Calculated properties

HSE06 hybrid DFT predicts that SrPbGe2O6 (No. 225) has a formation energy of -1.8 eV/atom.
optPBE-vdW gives Hf2CSb (P63/mmc) (remark: without LO-TO splitting) a highest zone-center phonon of 548 cm-1.
rigid-ion Morse (force field) predicts that layered lithium chromium oxide (No. 166) (remark: not the ground state) has a lowest optical phonon at the zone centre (negative if imaginary) of 261.9 cm⁻¹.
DFT-LDA predicts that HfZrNbSe6 (No. 156) has a computed band gap of 0.0 eV.
MACE-MPA-0 (machine-learned potential) gives YHf2Al4 (No. 139) a formation energy of -0.4 eV/atom.
r2SCAN meta-GGA predicts that Ge2SeTe (No. 8) (+3% biaxial strain in the (001) plane) has a computed smallest direct gap of 0.914 eV.
DFT (PBEsol) gives AgLi8 (No. 139) a computed band gap of 0.0 eV.
PBEsol+DMFT gives Zn2CrS4 (No. 121) a computed band gap of 0.6 eV.
rev-vdW-DF2 predicts that selenium trioxide (No. 63) has an electron effective mass of 0.66 m_e.
PET-OMat-S+D3(BJ) (machine-learned potential) gives YCuTe2 (P-3m1) a lowest optical phonon at the zone centre (negative if imaginary) of 64.84 cm⁻¹.
r2SCAN meta-GGA gives Pb4ZnS3Se2 (No. 107) (on the lattice of Pb4CdS3Se2) a mean distance to the nearest neighbour of 2.661 Å and a mean distance from the Zn site to its 6 nearest neighbours of 2.809 Å.
rVV10 predicts that C7H6N4Se (No. 2) (remark: doubtful) has a hole mass (harmonic mean over directions) of 2.230 m_e.
r2SCAN meta-GGA gives TaNb6 (No. 139) (+2.4% biaxial strain in the (001) plane, other dimensions held) a computed band gap of 0.0 eV.
SG4 predicts that Mo3Pt5 (No. 25) has a density of states within about 0.2 eV of the Fermi level of 0.892 states/eV per atom.
optB88-vdW gives Mo3SiC (No. 63) a density of states within about 0.2 eV of the Fermi level of 0.687 states/eV per atom.
DFT (PBEsol) gives Sc6Mn3AlGa2C3 (No. 12) (-2.4% uniaxial strain along [100]) a density of states within about 0.4 eV of the Fermi level of 0.441 states/eV per atom, an energy relative to the unstrained cell of 5.480 meV/atom and a uniaxial stress, positive in tension of -4.928 GPa.
DFT-LDA predicts that AuCuIn2Bi4 (No. 156) (-0.5% biaxial strain in the (0001) plane) has a density of states within about 0.2 eV of the Fermi level of 0.481 states/eV per atom.
DFT (PBEsol) predicts that MgCd3STe3 (R3m) has an elastic constant C13 of 30.11 GPa, an elastic constant C33 of 70.78 GPa, an elastic constant C44 of 11.25 GPa, a Poisson's ratio (Hill average) of 0.357, a longitudinal speed of sound in a polycrystal of 3.459 km/s and a transverse speed of sound in a polycrystal of 1.631 km/s.
PET-OMAD-S (machine-learned potential) gives GaAl7Sb2As6 (Pm) a shear modulus (Hill average) of 33.37 GPa, a Young's modulus (Hill average) of 84.81 GPa, a Poisson's ratio (Hill average) of 0.271, a Vickers hardness (empirical estimate) of 5.038 GPa, a longitudinal speed of sound in a polycrystal of 5.112 km/s and a transverse speed of sound in a polycrystal of 2.865 km/s.
MS-B86bl gives Mg3CdHfO6 (No. 160) a density of states within about 0.4 eV of the Fermi level of 0.283 states/eV per atom.
PBEsol+DMFT predicts that Mn2CoAl3 (No. 123) (-1.5% biaxial strain in the (001) plane) has a largest lasting moment of a d shell in the paramagnet of 2.245 μB and a largest instantaneous moment of a d shell of 2.749 μB.
PET-OMat-S (machine-learned potential) gives HfTi5Sn4 (No. 83) a shear modulus (Hill average) of 54.89 GPa, a Young's modulus (Hill average) of 139.9 GPa, an elastic constant C11 of 172.7 GPa, an elastic constant C12 of 80.64 GPa, an elastic constant C13 of 71.38 GPa and an elastic constant C33 of 144.2 GPa.
r2SCAN-L gives RhSn4 (No. 152) (+2% biaxial strain in the (11-20) plane) a density of states within about 0.4 eV of the Fermi level of 0.330 states/eV per atom.
DFT (PBEsol) predicts that MgHg2S3 (No. 9) (remark: doubtful: it relaxed to a cell whose proportions differ from the given one's by over 8%) has a bulk modulus of 59 GPa.
TASK gives SnFBr (No. 12) a computed smallest direct gap of 3.941 eV.
DFT-LDA gives Fe2MnB2 (No. 127) a formation energy of -0.4 eV/atom.
r2SCAN+D3(BJ) gives Sb3Ga3N5As (P3m1) (+1% biaxial strain in the (0001) plane) a volume of 18 Å³/atom.
DFT (PBEsol) gives Sc5SiS4 (No. 87) a lowest optical phonon at the zone centre (negative if imaginary) of 138.3 cm⁻¹.
TM predicts that Al3N2As (No. 36) (+1.5% biaxial strain in the (001) plane) has a hole mass (harmonic mean over directions) of 0.990 m_e, an energy relative to the unstrained cell of 5.531 meV/atom and a mean in-plane stress, positive in tension of 4.419 GPa.
HSE06 hybrid DFT gives Ca3GeO (No. 74) a lattice constant a of 6.666 Å, a lattice constant b of 9.429 Å, a lattice constant c of 6.687 Å, a density of 3.301 g/cm³, a mean distance to the nearest neighbour of 2.516 Å and a shortest distance from Ca to its first shell of neighbours of 2.366 Å. As measured, Ca3GeO (Imma) has a = 6.69, b = 9.45, c = 6.69 Å (powder X-ray diffraction, on the paper's own axes).
r2SCAN+D3(BJ) gives Hf2ZrSe4Te2 (No. 8) (at 2 GPa) a lattice constant a of 19.68 Å, a lattice constant b of 3.785 Å, a lattice constant c of 6.213 Å, a density of 7.314 g/cm³, a mean distance to the nearest neighbour of 2.692 Å and a shortest distance from Te to its first shell of neighbours of 2.847 Å.
DFT (PBEsol) gives ilmenite cadmium titanium oxide (No. 148) (at 6 GPa) a computed band gap of 3.1 eV. As measured, CdTiO3 (R-3) has a band gap of 4.03 eV (film, 174.85 nm, UV-Vis transmission).